First-principles data

formula  space group  system  theory  remark  result  lab value
NbNBr  P3m1  -  PBE+D3(BJ)  -  calculated density 5.940 g/cm³; average nearest-neighbour interatomic distance 2.275 Å; length of lattice vector a 3.303 Å; c-axis length 5.527 Å; average N-site bond length (3 nearest neighbors) 2.024 Å  -
InAlAsSb  P3m1  -  PW91  doubtful  Hill-averaged shear modulus GH 24.44 GPa; VRH Young's modulus 62.92 GPa; C11 84.02 GPa; C12 37.83 GPa; C13 24.11 GPa; C33 103.0 GPa  -
Zr4CAs4  I4/mmm  -1.2% biaxial strain in the (001) plane  PET-OMat-S (machine-learned potential)  -  volume 26 Å³/atom  -
NbSi2CGe2  P3m1  -  PET-MAD-S 1.6 (machine-learned potential)  -  lowest optical-branch frequency at the BZ center (negative for an imaginary mode) 29.77 cm-1  -
RbLiS  P6_3/mmc  -  DFT-r2SCAN  -  C33 46.17 GPa; C44 18.27 GPa; Poisson's ratio (Voigt–Reuss–Hill average) 0.214; aggregate compressional wave velocity VP 4.431 km s⁻¹; polycrystalline shear wave velocity 2.674 km s⁻¹; ΘD (elastic) 300.2 K  -
CaZn2P2  P-3m1  +1.5% biaxial strain in the (11-20) plane  DFT-PBEsol  -  harmonic mean of the directional hole effective masses 0.218 m₀; strain energy Es 3.798 meV per atom; average in-plane stress (σxx + σyy)/2 (tensile > 0) 2.298 GPa  -
PbSn5O6  P4mm  +3% biaxial strain in the (001) plane, other dimensions held  PBE0@PBE  -  theoretical min. direct gap 2.792 eV  -
Bi2FeAlO6  Pmm2  +2% biaxial strain in the (001) plane, other dimensions held  r2SCAN+rVV10  not the ground state; doubtful  harmonic mean of the directional hole effective masses 2.941 m₀  -
SnGe2Te3  P-3m1  -1% biaxial strain in the (0001) plane  DFT-PBEsol  -  strain along the (0001) plane normal 0.875 %  -
CoAg3  Pmm2  +3% uniaxial strain along [100]  WC  doubtful  average band velocity magnitude at EF 2.447 10⁵ m/s  -
alpha-Hf  -  -  DFT-r2SCAN  -  density of states within about 0.2 eV of the Fermi energy 0.695 states/eV per atom; average band velocity magnitude at EF 4.386 10⁵ m/s  -
PtIn2  I4/mcm  -  DFT-PBE  -  density of states within about 0.2 eV of the Fermi energy 0.382 states/eV per atom; Hill-averaged shear modulus GH 32.47 GPa; VRH Young's modulus 87.01 GPa; C11 132.4 GPa; C12 74.68 GPa; C13 56.59 GPa  -
HfMoAs2O2  C2/m  -  DFT-HSE06  -  theoretical E_gap 0.0 eV  -
NbN  I4_1md  -2.25% biaxial strain in the (001) plane  DFT-PBE  -  lowest optical-branch frequency at the BZ center (negative for an imaginary mode) 221.1 cm-1  -
K3Na3Bi2  P-6m2  -  r2SCAN+D3(BJ)  -  ΔHf -0.5 eV per atom  -
ZrSnS4  P-3m1  -  PBE+D3(BJ)  -  calculated density 4.231 g/cm³; average nearest-neighbour interatomic distance 2.569 Å; length of lattice vector a 3.650 Å; c-axis length 11.50 Å; average S-site bond length (3 nearest neighbors) 2.569 Å  -
NaLiFe2F6  Amm2  -2% uniaxial strain along [001]  DFT (LDA)  -  highest spin magnetic moment among all atomic sites 3.637 μ_B  -
Hf2Ag  I4/mmm  -  LAK  -  density of states within about 0.2 eV of the Fermi energy 0.324 states/eV per atom; average band velocity magnitude at EF 5.480 10⁵ m/s  -
NiFe  P-6m2  -  r2SCAN+rVV10  -  density of states within about 0.2 eV of the Fermi energy 0.723 states/eV per atom; average band velocity magnitude at EF 3.797 10⁵ m/s; near-EF spin polarization -63.56 %; highest spin magnetic moment among all atomic sites 2.751 μ_B  NiFe (alloy, Fm-3m): ordered moment = 2.6 μB (for Fe, neutron diffuse scattering)
TiSiC2  P63mc  +3% biaxial strain in the (0001) plane  DFT-PBE  -  me* 0.44 m₀  -
LuSnPBr  R3m  +1.5% uniaxial strain along [0001], other dimensions held  rVV10  -  average nearest-neighbour interatomic distance 2.813 Å; d_min(Br–first shell) 2.925 Å; maximum distance from Br to its first-shell neighbors 2.925 Å  -
wurtzite BN  -  +1.5% uniaxial strain along [0001]  GW (G0W0@PBE)  -  theoretical E_gap 6.7 eV  unstrained BN (phase not stated): band gap = 6.4 eV (300 K, indirect)
CuGe2ZrO5  P3m1  -  r2SCAN+rVV10  -  density of states within about 0.2 eV of the Fermi energy 0.189 states/eV per atom  -
WSSe  Cm  +1.6% biaxial strain in the (100) plane, other dimensions held  DFT (LDA)  -  harmonic mean of the directional hole effective masses 0.675 m₀  -